{"compound": "Ti5Cu", "space_group": "Cmmm", "method": "MACE-MPA-0 (machine-learned potential)", "remark": "doubtful: it relaxed to a cell whose proportions differ from the given one's by over 8%", "atomic volume [Å^3/atom]": 16}
{"compound": "orthorhombic Al₃Ni₅", "space_group": "Cmmm, #65", "system": "-1% biaxial strain in the (100) plane", "method": "r2SCAN", "atomic volume [Å^3/atom]": 11}
{"compound": "rhombohedral IrCoF₆", "space_group": "R3̄, #148", "system": "at 3 GPa", "method": "PBEsol", "atomic volume [Å^3/atom]": 11}
{"compound": "1T-palladium diselenide", "system": "at 4 GPa", "method": "vdW-DF-C09", "atomic volume [Å^3/atom]": 19, "experiment": "PdSe2 (Pbca) at ambient pressure: volume = 21.20 Å³/atom (diffraction)"}
{"compound": "hexagonal ditungsten nitride", "space_group": "P6₃/mmc, #194", "method": "PBEsol", "atomic volume [Å^3/atom]": 12}
{"compound": "InN", "space_group": "F-43m", "system": "+1.2% uniaxial strain along [111]", "method": "r2SCAN+D4", "atomic volume [Å^3/atom]": 16, "experiment": "unstrained InN (P63mc): volume = 15.39 Å³/atom (diffraction)"}
{"compound": "monoclinic Pt₂W₅Mo", "space_group": "C2/m, #12", "method": "PBEsol", "atomic volume [Å^3/atom]": 15}
{"compound": "orthorhombic Al₃RuTaTi", "space_group": "Amm2, #38", "method": "vdW-DF3-opt1", "atomic volume [Å^3/atom]": 15}